* gallium ferrite (FeGaO3) (P6_3/mmc): r2SCAN+U maximum local magnetic moment 3.70 Bohr magnetons, magnetization 0.00 T, magnetic energy difference ΔE = E_other − EFM (lowest-energy other order) -288.8 meV per magnetic atom [experimental value: FeGaO3 (Pc2_1n, Pna21): ordered moment 3.9 μB (for Fe, Fe1 site); FeGaO3 (orthorhombic Pc2_1n, Pna21): saturation moment per atom 0.09 μB (ceramic, 5 K, vibrating sample magnetometry)]
* MnMoN2 (Pbcm): DFT-r2SCAN maximum local magnetic moment 3.81 Bohr magnetons, magnetization 0.00 T, magnetic energy difference ΔE = E_other − EFM (lowest-energy other order) -306.7 meV per magnetic atom
* MnCo2As (Fm-3m): DFT-r2SCAN maximum local magnetic moment 3.43 Bohr magnetons, magnetization 1.48 T, abs(P(EF)) 100 %, magnetic energy difference ΔE = E_other − EFM (lowest-energy other order) 224 meV per magnetic atom
* GdZrO4 (P-1): DFT-r2SCAN (remark: the magnetic order is undecided) maximum local magnetic moment 6.84 Bohr magnetons, magnetization 0.00 T, magnetic energy difference ΔE = E_other − EFM (lowest-energy other order) -2 meV per magnetic atom
* Mn3As2 (C2/m): r2SCAN+rVV10 (remark: the magnetic order is undecided) maximum local magnetic moment 4.04 Bohr magnetons, magnetization 0.55 T, abs(P(EF)) 27 %, magnetic energy difference ΔE = E_other − EFM (lowest-energy other order) -105.8 meV per magnetic atom
* LaTi3O6 (C2/c): r2SCAN+U maximum local magnetic moment 0.66 Bohr magnetons, magnetization 0.00 T, magnetic energy difference ΔE = E_other − EFM (lowest-energy other order) -99 meV per magnetic atom
* Cu6HfO8 (Fm-3m): r2SCAN+U maximum local magnetic moment 0.62 Bohr magnetons, magnetization 0.00 T, magnetic energy difference ΔE = E_other − EFM (lowest-energy other order) -51.9 meV per magnetic atom
* Cu6Tc5O16 (C2): r2SCAN+U+rVV10 (remark: the magnetic order is undecided) maximum local magnetic moment 1.41 Bohr magnetons, magnetization 0.00 T
* LuFe2CrO6 (P1): r2SCAN+U maximum local magnetic moment 3.95 Bohr magnetons, magnetization 0.14 T, magnetic energy difference ΔE = E_other − EFM (lowest-energy other order) -152 meV per magnetic atom
* V3Fe3Sn4 (R3m): DFT-r2SCAN (remark: the magnetic order is undecided) maximum local magnetic moment 2.51 Bohr magnetons, magnetization 0.00 T, abs(P(EF)) 0.00 %, magnetic energy difference ΔE = E_other − EFM (lowest-energy other order) -4 meV per magnetic atom
* NiAl3SiN5 (P2_1): DFT-r2SCAN maximum local magnetic moment 1.43 Bohr magnetons, magnetization 0.00 T, magnetic energy difference ΔE = E_other − EFM (lowest-energy other order) -32 meV per magnetic atom
* ZrTiO3 (Cc): r2SCAN+U (remark: the magnetic order is undecided) maximum local magnetic moment 1.21 Bohr magnetons
* NaSr5Ti4V2N12 (P4mm): DFT-r2SCAN maximum local magnetic moment 0.39 Bohr magnetons, magnetization 0.00 T, abs(P(EF)) 0.00 %, magnetic energy difference ΔE = E_other − EFM (lowest-energy other order) -7 meV per magnetic atom
* TiIr2O6 (Cmmm): DFT-r2SCAN (remark: the magnetic order is undecided) maximum local magnetic moment 0.14 Bohr magnetons, magnetization 0.06 T, abs(P(EF)) 6 %, magnetic energy difference ΔE = E_other − EFM (lowest-energy other order) 1 meV per magnetic atom
* NaTiHg (P-1): DFT-r2SCAN maximum local magnetic moment 0.89 Bohr magnetons, magnetization 0.00 T, abs(P(EF)) 1 %, magnetic energy difference ΔE = E_other − EFM (lowest-energy other order) -17 meV per magnetic atom
* Mn7Co11C2 (P4_2/m): DFT-r2SCAN maximum local magnetic moment 3.66 Bohr magnetons, magnetization 2.06 T, abs(P(EF)) 46 %, magnetic energy difference ΔE = E_other − EFM (lowest-energy other order) 61.3 meV per magnetic atom